According to DFT (LDA), monoclinic MnSb2S4 (space group C2/m) (+1.5% biaxial strain in the (001) plane) has a net magnetic moment of 0.7 μB/atom.
According to DFT (r2SCAN), Zr3NbN4 (space group Cmmm) has a density of states within about 0.2 eV of the Fermi level of 0.366 states/eV per atom.
Experiment gives Fe (Im-3m) a C12 of 141 GPa (α, single crystal), a C44 of 116 GPa (α (ferrite), single crystal), an ordered moment of 2.18 μB (for Fe, spin moment, 3d plus 4s, neutron diffraction), a Poisson's ratio of 0.28 (α, 293 K), a longitudinal speed of sound of 5.97 km/s (polycrystal, Armco iron, commercial purity) and a transverse speed of sound of 3.23 km/s (293 K, isotropic solid). According to DFT (PBE), bcc Fe has an elastic constant C12 of 145.7 GPa, an elastic constant C44 of 99.84 GPa, a largest spin moment on one atom of 2.167 μB, a Poisson's ratio (Hill average) of 0.306, a longitudinal speed of sound in a polycrystal of 6.083 km/s and a transverse speed of sound in a polycrystal of 3.218 km/s.
At the DFT (PBE) level, Fe2CrCGe (space group Cmcm) shows a lattice constant a of 2.807 Å, a lattice constant b of 9.867 Å and a lattice constant c of 7.781 Å.
According to B3LYP, La2YLuO6 (space group Pm) has a calculated smallest direct gap of 6.063 eV.
At the GFN1-xTB (tight binding) level, ordered AlSb0.25P0.25As0.5 (space group Pm) (-2% biaxial strain in the (001) plane) (remark: without LO-TO splitting) shows a highest zone-center phonon frequency of 434 cm-1.
At the DFT (LDA) level, MnCrAl2 (space group Fm-3m) (on the lattice of MnCrGa2) shows a lowest optical phonon at the zone centre (negative if imaginary) of 226.7 cm⁻¹.
At the DFT (LDA) level, NaCs3H4 (space group Pmmm) shows a lowest optical phonon at the zone centre (negative if imaginary) of -360.3 cm⁻¹.
According to r²SCAN+D3(BJ), YbSi (space group Cmcm) (+1.6% uniaxial strain along [100], other dimensions held) has a density of states within about 0.2 eV of the Fermi level of 0.310 states/eV per atom, an energy relative to the unstrained cell of 1.977 meV/atom and a uniaxial stress, positive in tension of 1.736 GPa.
According to DFT (PBEsol), InAlGe (space group P63/mmc) (at 4 GPa) has a volume of 19 Å³/atom.
According to PET-OMat-S (machine-learned potential), Sc2Ni2N3I3 (space group P-6m2) has a formation energy of 0.0 eV/atom.
According to MACE-MPA-0 (machine-learned potential), PdCoGe (space group P63/mmc) (remark: not the ground state) has a volume of 14 Å³/atom.
According to SevenNet-0 (machine-learned potential), HfSiC2 (space group P63mc) has a bulk modulus of 193 GPa.
At the DFT (r2SCAN) level, HfZr2N3 (space group C2/m) shows a calculated band gap of 0.0 eV.
In experiments on TaN (P-6m2), a = 2.94, c = 2.89 Å (single crystal, single-crystal XRD). In experiments on TaN (hexagonal), the density is 13.7 g/cm³ (298 K). At the DFT (PBE) level, theta-TaN (space group P-6m2) shows a density of 14.81 g/cm³, a mean distance to the nearest neighbour of 2.237 Å, a lattice constant a of 2.951 Å, a lattice constant c of 2.899 Å and a mean distance from the Ta site to its 6 nearest neighbours of 2.237 Å.
According to PET-OMAD-S (machine-learned potential), orthorhombic MgGeN2 (space group Pna21) (-1.5% biaxial strain in the (001) plane) has a volume of 12 Å³/atom.
In experiments on unstrained FePSe3 (rhombohedral, R-3), the optical gap is 1.3 eV. According to PBE+D3(BJ), FePSe3 (space group R-3) (-3.6% biaxial strain in the (0001) plane) (remark: doubtful: the gap is so narrow that the bands may be crossed or inverted) has a calculated smallest direct gap of 0.162 eV.
At the r²SCAN+D3(BJ) level, Mg2CaHgO4 (space group R3m) (at 10 GPa) shows a mean electron effective mass of 0.47 m_e.
According to PET-OMat-S (machine-learned potential), PbHgSeTe (space group P3m1) has a volume of 38 Å³/atom.
At the PET-OMAD-S (machine-learned potential) level, Zr3Si3N8 (space group P31c) shows a lowest optical phonon at the zone centre (negative if imaginary) of 74.24 cm⁻¹.
According to PBE+D3(BJ), MoSSe (space group P3m1) (+1% biaxial strain in the (0001) plane) has a strain normal to the (0001) plane of -0.359 %.
In experiments on unstrained ZrSiO4 (I41/amd), the volume is 10.88 Å³/atom (diffraction). At the PET-OMat-S (machine-learned potential) level, zircon (ZrSiO4) (-0.75% uniaxial strain along [001]) shows a volume of 11 Å³/atom.
According to DFT (PBE), ordered Hf0.5Zr0.5Si (space group P21/m) (-0.5% biaxial strain in the (001) plane) has a longest distance from Zr to its first shell of neighbours of 2.914 Å and a strain normal to the (001) plane of 0.414 %.
According to SevenNet-0 (machine-learned potential), a sheet of GeScSbTe4 has a formation energy of -0.5 eV/atom.
According to DFT (PBE), Nb3MoCN3 (space group Pmm2) has a volume of 11 Å³/atom.
According to PBE0, ordered CdS0.5Se0.5 (space group P3m1) (-3.6% biaxial strain in the (0001) plane) has a calculated smallest direct gap of 1.974 eV.
At the DFT (PBE) level, rock-salt ZrN (space group Fm-3m) (-1% uniaxial strain along [110]) shows a density of states within about 0.2 eV of the Fermi level of 0.323 states/eV per atom and a mean Fermi velocity of 10.30 10⁵ m/s.
According to DFT (PBEsol), ordered Mg0.5Cd0.5Te (space group P3m1) (+0.75% biaxial strain in the (0001) plane) has a volume of 34 Å³/atom.
In experiments on unstrained MgO (Fm-3m), the band gap is 7.7 eV (direct, optical). According to HSE06@PBE, wurtzite MgO (space group P63mc) (+2.4% uniaxial strain along [0001], other dimensions held) has a calculated band gap of 5.0 eV.
According to DFT (PBEsol), beta-FeP4 (-4.5% biaxial strain in the (001) plane) has a hole mass (harmonic mean over directions) of 2.241 m_e and a mean in-plane stress, positive in tension of -23.20 GPa.
At the PBE+D3(BJ) level, TaPI (space group P-6m2) shows a volume of 22 Å³/atom.
According to DFT (PBE), HfTaSi (space group Amm2) (-1.5% uniaxial strain along [010]) has a density of states within about 0.2 eV of the Fermi level of 0.698 states/eV per atom, an energy relative to the unstrained cell of 1.286 meV/atom and a uniaxial stress, positive in tension of -1.717 GPa.